{"compound": "Mn-Fe-Al compound MnFeAl₂", "system": "(110) thin film, thickness ~8 Å, In replacing the outermost Al atoms", "method": "HSE", "remark": "doubtful", "E_vac − EF [eV]": 4.11}
{"compound": "Nb-Co-Al compound Nb₃Co₈Al", "space_group": "P3m1", "system": "neutral V_Nb defect (next to 1 Al, 12 Co and 3 Nb), supercell of 36 atoms", "method": "r²SCAN", "avg. 1NN radial relaxation around the defect (+ outward, − inward) [Å]": -0.044, "maximum displacement of a host atom from its unrelaxed position [Å]": 0.222}
{"compound": "Pt-Cu-Zn compound Pt₂CuZn", "space_group": "I4/mmm", "method": "SOGGA", "remark": "doubtful: it includes the strain energy of another functional's geometry", "formation enthalpy [eV/atom]": -0.35}
{"compound": "Ti-Mn-Fe-Pt compound TiMnFePt", "space_group": "F-43m", "method": "DFT-LDA", "remark": "doubtful: it includes the strain energy of another functional's geometry", "formation enthalpy [eV/atom]": -0.31}
{"compound": "Pt₂Se₄Te₂V", "space_group": "C2/m", "system": "neutral Vac_Te defect, supercell of 27 atoms", "method": "r2SCAN+D3(BJ)-ATM", "electronic density of states near the Fermi level (within about 0.4 eV) [states/eV per atom]": 0.429, "spin polarisation in the vicinity of the Fermi level [%]": 35.00, "net spin magnetic moment per cell [μB]": 5.011, "maximum spin magnetic moment on a single atom [μB]": 1.805}
{"compound": "Zr-Cu compound ZrCu₃", "space_group": "P6₃/mmc", "system": "(0001)-oriented surface, t_film = 4.2 Å", "method": "GGA-PBEsol", "E_vac − EF [eV]": 4.18}
{"compound": "MgZnO₂ (magnesium zinc oxide)", "space_group": "Pmma", "system": "(100)-oriented surface, t_film = 10.6 Å", "method": "r2SCAN+D4", "surface formation energy [J/m²]": 1.12}
{"compound": "Mn2Fe2Ni", "space_group": "Cm", "method": "GGA-PBEsol", "electronic density of states near the Fermi level (within about 0.4 eV) [states/eV per atom]": 1.448}
{"compound": "V3S4", "space_group": "C2/m", "system": "(010) surface, 6.4 Å film", "method": "r²SCAN", "remark": "not the ground state", "EA [eV]": 4.85}
{"compound": "V₂WMoS₈ (vanadium tungsten molybdenum sulfide)", "space_group": "P-6m2", "system": "neutral Liᵢ defect, pure-element reservoirs, 36-atom supercell", "method": "optPBE-vdW", "remark": "doubtful: it includes the strain energy of another functional's geometry", "formation energy E_f [eV]": -1.91}
{"compound": "Si2Ge3C3", "space_group": "Cm", "method": "GGA-PBEsol", "polycrystalline P-wave velocity [km/s]": 7.999, "transverse wave speed cT in a polycrystalline solid [km/s]": 4.876, "elastic Debye temperature θD [K]": 670.9}
{"compound": "Rh-Ni-Cu-Ga compound RhNiCuGa", "space_group": "F-43m", "system": "(110)-oriented surface, t_film = 4.1 Å", "method": "MACE-MPA-0 (machine-learned potential)", "surface formation energy [J/m²]": 1.40}
{"compound": "ScMn2Al5", "space_group": "I4/mmm", "system": "(100) surface, 3.9 Å film", "method": "PET-OMat-S (machine-learned potential)", "surface formation energy [J/m²]": 1.54}
{"compound": "alpha-vanadium pentoxide", "space_group": "Pmmn", "expt.": "a = 11.512, b = 4.371, c = 3.564 Å (alpha, orthorhombic layered, Pmnm setting, X-ray diffraction, on the paper's own axes)", "method": "r²SCAN", "a-axis length [Å]": 3.541, "b [Å]": 11.52, "unit-cell parameter c [Å]": 4.372}
{"compound": "Ir-Cu compound IrCu₈", "space_group": "I4/mmm", "system": "(100)-oriented surface, t_film = 7.6 Å", "method": "r²SCAN", "mean NN distance [Å]": 2.476, "slab thickness between the outermost nuclei [Å]": 6.189, "minimum interatomic distance [Å]": 2.413}
{"compound": "Y₃Al₃In₂N₈ (yttrium aluminum indium nitride)", "space_group": "P2/m", "method": "DFT-LDA", "remark": "doubtful: it includes the strain energy of another functional's geometry", "formation enthalpy [eV/atom]": -1.16}
{"compound": "SrCa2YSe4", "space_group": "P2/m", "system": "neutral Y vacancy, 32-atom cell", "method": "rSCAN", "electronic density of states near the Fermi level (within about 0.4 eV) [states/eV per atom]": 0.156}
{"compound": "Rb2Pt3Se4", "space_group": "Fmmm", "system": "potassium atom occupying a rubidium lattice site, 1 in every 8 substituted", "method": "HSE", "energy of substitution [eV]": 0.11}
{"compound": "Fe-Pd-Ni compound Fe₄Pd₄Ni₅", "system": "(100) thin film, ~9 Å thick, indexed on the ordered crystal's axes, outermost Fe replaced by Pt", "method": "HISS", "remark": "doubtful: the cells may be in different spin or electronic states, so their differences needn't come from the stated change", "E_vac − EF [eV]": 4.82}
{"compound": "(010) AlAsGaSb surface", "space_group": "Cm", "system": "t_film = 10.6 Å", "method": "MS1", "E_vac − EF [eV]": 4.41}
{"compound": "Mn3ZnF8", "space_group": "C222", "system": "neutral F vacancy (site 1 of 3), 36-atom cell", "method": "r²SCAN", "remark": "not the ground state", "net spin magnetic moment per cell [μB]": 44, "maximum spin magnetic moment on a single atom [μB]": 4.454}
{"compound": "Mn-Pt-Ni compound Mn₅PtNi₆", "space_group": "Pmmm", "method": "PBEsol+DMFT", "max. long-lived d moment (PM state) [μB]": 3.557, "largest equal-time local magnetic moment of any d shell [μB]": 3.708}
{"compound": "gamma-nickel orthosilicate", "system": "Cu_Ni defect, 1/8 substitution", "method": "r2SCAN+rVV10", "net spin magnetic moment per cell [μB]": 15, "maximum spin magnetic moment on a single atom [μB]": 1.663}
{"compound": "MnCo2Al", "space_group": "Fm-3m", "system": "Zn substituting for Co, 1 in 16", "method": "rVV10", "electronic density of states near the Fermi level (within about 0.4 eV) [states/eV per atom]": 0.632, "spin polarisation in the vicinity of the Fermi level [%]": 58.67, "net spin magnetic moment per cell [μB]": 31.56, "maximum spin magnetic moment on a single atom [μB]": 2.541}
{"compound": "CsVS₂ (cesium vanadium sulfide)", "space_group": "C2/c", "method": "PET-OMat-S (machine-learned potential)", "volume [Å^3/atom]": 31.7}
{"compound": "Rh2NiAl", "space_group": "Fm-3m", "method": "GGA-PBEsol", "electronic density of states near the Fermi level (within about 0.2 eV) [states/eV per atom]": 1.074, "mean Fermi velocity ⟨vF⟩ [10⁵ m/s]": 2.235, "spin polarisation in the vicinity of the Fermi level [%]": -49.65, "isotropic shear modulus μ (Hill approximation) [GPa]": 68.45, "Young's modulus (Voigt–Reuss–Hill average) [GPa]": 186.3, "elastic stiffness constant C11 [GPa]": 251.0}
{"compound": "CdHg4Se2Te3", "space_group": "R3m", "system": "(11-20) surface, 9.0 Å film", "method": "HSE12s", "remark": "doubtful: the cells may differ in a second way, such as a distortion that only some of them made, so their differences needn't come from the stated change", "valence band maximum below the vacuum level [eV]": 5.67}
{"compound": "MgZrAg", "space_group": "P4/nmm", "system": "(110) surface, 11.6 Å film", "method": "r²SCAN", "electronic density of states near the Fermi level (within about 0.2 eV) [states/eV per atom]": 0.716}
{"compound": "Co", "space_group": "Fm-3m", "system": "(111) surface, 10.0 Å film", "method": "DFT-LDA", "electronic density of states near the Fermi level (within about 0.2 eV) [states/eV per atom]": 1.143, "spin polarisation in the vicinity of the Fermi level [%]": -69.59, "maximum spin magnetic moment on a single atom [μB]": 1.710, "E_MAE (easy axis > 0) [meV atom⁻¹]": 0.051, "MCA energy per film area (positive: easy axis, negative: easy plane) [mJ/m²]": 0.797, "orbital magnetic moment of the most magnetic element [μB]": 0.054}
{"compound": "Ba3Fe3Si2TaO14", "space_group": "P321", "system": "neutral Ta-on-Si antisite, 46-atom cell, from the pure elements", "method": "GGA-PBEsol", "remark": "not the ground state", "formation energy E_f [eV]": 0.64}
{"compound": "Li₂CaAg₂As₂ (lithium calcium silver arsenide)", "space_group": "R-3m", "system": "(10-11)-oriented surface, t_film = 11.2 Å", "method": "r²SCAN", "valence band maximum below the vacuum level [eV]": 3.63}
{"compound": "Sr-Ga-Al-Sn compound Sr₅Ga₂Al₃Sn", "space_group": "P-6m2", "system": "Pb_Ga defect, 1/6 substitution", "method": "DFT-LDA", "electronic density of states near the Fermi level (within about 0.4 eV) [states/eV per atom]": 0.374}